{"formula": "chalcopyrite CuGaTe₂", "sg": "I4̄2d", "case": "under uniaxial strain of -3% in the [110] direction", "xc": "HSE", "volume per atom [Å^3/atom]": 27.2}
{"formula": "A15 Ti3Ir", "sg": "Pm-3n", "xc": "HSE", "volume per atom [Å^3/atom]": 15.5, "measured": "volume = 15.71 Å³/atom (diffraction)"}
{"formula": "orthorhombic ordered Cs₀.₅Rb₀.₅Te", "sg": "Pmc2₁", "case": "(001) plane strained biaxially by +1%", "xc": "HSE", "volume per atom [Å^3/atom]": 44.8}
{"formula": "HfSeTe", "sg": "P3m1", "case": "+1% biaxial strain in the (0001) plane", "xc": "SCAN+rVV10", "volume per atom [Å^3/atom]": 28.2}
{"formula": "orthorhombic Ti₂CN", "sg": "Cmc2₁", "xc": "PET-OMAD-S (machine-learned potential)", "volume per atom [Å^3/atom]": 9.9}
{"formula": "MgZn3S2Se2", "sg": "R3m", "xc": "MS0", "remark": "doubtful: the cell isn't fully relaxed", "volume per atom [Å^3/atom]": 22.0}
{"formula": "Ca4HgO5", "sg": "I4/m", "xc": "LAK", "volume per atom [Å^3/atom]": 14.4}
{"formula": "rhombohedral ordered Mg₀.₂Hg₀.₈S₀.₈Se₀.₂", "sg": "R3m", "xc": "CHGNet 0.3.0 (machine-learned potential)", "volume per atom [Å^3/atom]": 27.0}
{"formula": "orthorhombic TaVMo₂", "sg": "Cmmm", "xc": "GGA-PBEsol", "volume per atom [Å^3/atom]": 15.2}
{"formula": "tetragonal LiPd₅As", "sg": "P4/mmm", "xc": "GGA-PBEsol", "volume per atom [Å^3/atom]": 15.0}
{"formula": "tetragonal Ag₅Y", "sg": "P4/mmm", "xc": "GGA-PBEsol", "volume per atom [Å^3/atom]": 18.8}
{"formula": "hexagonal BaHSCl", "sg": "P6₃mc", "xc": "HSE", "volume per atom [Å^3/atom]": 27.1}